Computed values

- Al5GaN5As (space group P1), +1.2% biaxial strain in the (001) plane: HSE06 hybrid DFT volume per atom 12.3 Å3/atom
- C4H4I2HgN2 (space group C2/c): HSE06+D3(BJ) volume per atom 16.5 Å3/atom
- V2Mn3CoSi2 (space group No. 160): r2SCAN meta-GGA volume per atom 11.0 Å3/atom
- Ba2UAu2S5 (space group No. 12): PET-OMat-S+D3(BJ) (machine-learned potential) volume per atom 24.5 Å3/atom
- Mg2SiGeP2As2 (space group No. 5), C2 site ordering, fraction of unlike pairs = 50%: DFT (PBEsol) volume per atom 22.7 Å3/atom
- ordered Al0.5Ga0.5 (space group No. 221): MACE-MPA-0 (machine-learned potential) volume per atom 17.7 Å3/atom
- AuAg (space group No. 221): PET-OMat-S (machine-learned potential) volume per atom 18.0 Å3/atom
- Sb4Ta2O11 (space group No. 2): r2SCAN meta-GGA volume per atom 14.7 Å3/atom
- coronene (C24H12), pressure: 2 GPa: r2SCAN+D3(BJ)-ATM volume per atom 8.6 Å3/atom; vs expt.: C24H12 (P21/c) at ambient pressure: volume = 9.85 Å³/atom (diffraction)
- Pb4SnS4Te (space group No. 107): r2SCAN meta-GGA volume per atom 28.9 Å3/atom
- WSTe (space group No. 216): r2SCAN meta-GGA volume per atom 22.7 Å3/atom
- B2 TaRu (space group No. 221), pressure: 1.5 GPa: r2SCAN-L volume per atom 15.8 Å3/atom; vs expt.: TaRu (Pm-3m) at ambient pressure: volume = 16.19 Å³/atom (diffraction)
- Sn2LaPt (space group No. 63): r2SCAN meta-GGA volume per atom 24.6 Å3/atom
- Cr2PtCu (space group No. 123): r2SCAN meta-GGA volume per atom 13.7 Å3/atom
- NiBeZn2S4 (space group No. 121): r2SCAN meta-GGA volume per atom 17.6 Å3/atom
- fcc Hf: BEEF-vdW volume per atom 22.5 Å3/atom; vs expt.: Hf (P63/mmc): volume = 22.38 Å³/atom (diffraction)
- KTP-type RbTiPO5: PET-MAD-S 1.6+D3(BJ) (machine-learned potential) volume per atom 13.8 Å3/atom; vs expt.: volume = 13.91 Å³/atom (293 K, diffraction)
- NaLiSnF6 (space group No. 149): OFR2 volume per atom 12.0 Å3/atom
- TaRh3Co3Al (space group No. 38): MACE-MPA-0 (machine-learned potential) volume per atom 13.4 Å3/atom
- Li2SrGeSe4 (space group No. 121), pressure: 1.5 GPa: SCAN volume per atom 23.3 Å3/atom
- TaTi2 (space group No. 194): HSE06 hybrid DFT volume per atom 17.3 Å3/atom
- SnPtS3Te (space group No. 156), uniaxial strain ∥ [11-20]: -0.8%: rev-vdW-DF2 volume per atom 22.8 Å3/atom
- Rb2LaSbTe3S (space group No. 6): PET-OMat-S+D3(BJ) (machine-learned potential) volume per atom 36.0 Å3/atom
- SrGe2Te3 (space group No. 164): r2SCAN+rVV10 volume per atom 29.9 Å3/atom
- CaZnSi (space group No. 194), biaxially strained by -0.75% in the (0001) plane: r2SCAN meta-GGA volume per atom 20.9 Å3/atom
- ZnSiP2 (space group No. 33): HSE06 hybrid DFT volume per atom 19.1 Å3/atom
- Co3Al4 (space group No. 139): SevenNet-0 (machine-learned potential) volume per atom 12.6 Å3/atom
- ordered SnS0.2Te0.8 (space group No. 44): PET-MAD-S 1.6 (machine-learned potential) volume per atom 31.6 Å3/atom
- SnSiO4 (space group Cmmm): DFT-LDA volume per atom 9.7 Å3/atom
- GaTeS (space group P21/c): PET-OMAD-S (machine-learned potential) volume per atom 23.6 Å3/atom
- W3Se2Te4 (space group No. 156), uniaxial strain ∥ [1-100]: -0.8%: rev-vdW-DF2 volume per atom 24.4 Å3/atom
- Ru3Al2Si (space group No. 65), biaxially strained by +4.5% in the (100) plane: r2SCAN meta-GGA volume per atom 13.6 Å3/atom